ZnHgI4 (space group P-4m2); LDA; electron effective mass: 0.20 mₑ
In6PAs4Sb (space group P3m1); r²SCAN (remark: doubtful: it includes the strain energy of another functional's geometry); E_form: -0.3 eV/atom
Ca3MgF8 (space group Cmmm); revPBE+D3(BJ) (remark: doubtful: it includes the strain energy of another functional's geometry); E_form: -3.8 eV/atom
Na2Li2OI2 (space group I4/mmm); SevenNet-0 (machine-learned potential); E_form: -1.4 eV/atom
NiO (space group R-3m), ε_biax = +2.4% in the (11-20) plane; GGA-PBEsol; lattice parameter c: 7.260 angstrom; density ρ: 6.938 g/cm3; average distance from each atom to its closest neighbor: 2.059 angstrom; shortest Ni–neighbor distance in the first coordination shell: 2.059 angstrom; distance from Ni to its farthest first-shell neighbor: 2.109 angstrom; strain along the (11-20) plane normal: -2.498 % [experimental value: unstrained NiO (R-3m): a = 2.95, c = 7.212 Å (2 K, neutron powder diffraction); unstrained NiO (trigonal, R-3m): density = 6.79 g/cm³ (296 K, X-ray density)]
Bi2Te3, sheet; LAK; EA: 4.4 eV
K2Au2I3Br3 (space group Fmm2); r²SCAN (remark: doubtful: it includes the strain energy of another functional's geometry); E_form: -1.0 eV/atom
SiO2 (space group Pna21), -0.8% uniaxial strain along [001]; MACE-MPA-0 (machine-learned potential) (remark: without LO-TO splitting); maximum zone-center phonon frequency (no LO-TO splitting): 1158 cm⁻¹ [experimental value: unstrained SiO2 (rutile (stishovite), P42/mnm): highest zone-centre phonon = 967 cm⁻¹ (Raman scattering)]